Formula	Symmetry	Theory	Remark	Result	experiment
LiCrGeO4	Imma	HSE06	-	largest site-resolved magnetic moment 2.45 μB; magnetization 0.00 T; energetic preference for ferromagnetism over the lowest-lying alternative ordering -15 meV per magnetic atom	-
quaternary Heusler SnNiCoMn	F-43m, #216	r2SCAN	-	largest site-resolved magnetic moment 3.80 μB; magnetization 1.26 T; magnitude of the spin polarisation P at the Fermi energy 48 %; energetic preference for ferromagnetism over the lowest-lying alternative ordering 104.3 meV per magnetic atom	saturation moment per atom = 1.2 μB (5 K, magnetisation isotherm to 50 kOe)
PtMn	P4/mmm, #123	r2SCAN	-	largest site-resolved magnetic moment 4.04 μB; magnetization 0.00 T; magnitude of the spin polarisation P at the Fermi energy 0.00 %; energetic preference for ferromagnetism over the lowest-lying alternative ordering -185 meV per magnetic atom	ordered moment = 4.3 μB (for Mn, atomically ordered)
CoFeAs4	P2/m, #10	r2SCAN	the magnetic order is undecided	largest site-resolved magnetic moment 0.81 μB; magnetization 0.00 T; magnitude of the spin polarisation P at the Fermi energy 17 %; energetic preference for ferromagnetism over the lowest-lying alternative ordering -4 meV per magnetic atom	-
La5Sn3	P63/mcm	r2SCAN	-	largest site-resolved magnetic moment 0.33 μB; magnetization 0.12 T; magnitude of the spin polarisation P at the Fermi energy 63 %; energetic preference for ferromagnetism over the lowest-lying alternative ordering 12 meV per magnetic atom	-
cupromolybdite (Mo2Cu3O9)	-	r2SCAN+U	-	largest site-resolved magnetic moment 0.73 μB; magnetization 0.00 T; energetic preference for ferromagnetism over the lowest-lying alternative ordering -10 meV per magnetic atom	ordered moment = 0.74 μB (for Cu, the largest of the copper sites' moments, at 1.6 K, by neutron diffraction, on a powder)
VLiF3	R3c, #161	r2SCAN+U	-	largest site-resolved magnetic moment 2.28 μB; magnetization 0.64 T; energetic preference for ferromagnetism over the lowest-lying alternative ordering 1 meV per magnetic atom	-
Al5CoMn	P4/mmm, #123	PBEsol	-	largest site-resolved magnetic moment 2.69 μB; magnetization 0.33 T; magnitude of the spin polarisation P at the Fermi energy 27 %; energetic preference for ferromagnetism over the lowest-lying alternative ordering 30 meV per magnetic atom	-
RhTi5Sb2	I4/mcm, #140	r2SCAN	-	largest site-resolved magnetic moment 0.48 μB; magnetization 0.00 T; magnitude of the spin polarisation P at the Fermi energy 0.00 %; energetic preference for ferromagnetism over the lowest-lying alternative ordering -5 meV per magnetic atom	-
ReSrO4	Pbcn, #60	r2SCAN	the magnetic order is undecided	largest site-resolved magnetic moment 0.38 μB; magnetization 0.13 T; energetic preference for ferromagnetism over the lowest-lying alternative ordering -1 meV per magnetic atom	-
Fe2Pt3	Fdd2	r2SCAN	-	largest site-resolved magnetic moment 3.36 μB; magnetization 1.24 T; magnitude of the spin polarisation P at the Fermi energy 51 %; energetic preference for ferromagnetism over the lowest-lying alternative ordering 47 meV per magnetic atom	-
Zr4Co2In5	P2/m	r2SCAN	-	largest site-resolved magnetic moment 1.07 μB; magnetization 0.00 T; magnitude of the spin polarisation P at the Fermi energy 0.00 %; energetic preference for ferromagnetism over the lowest-lying alternative ordering -35 meV per magnetic atom	-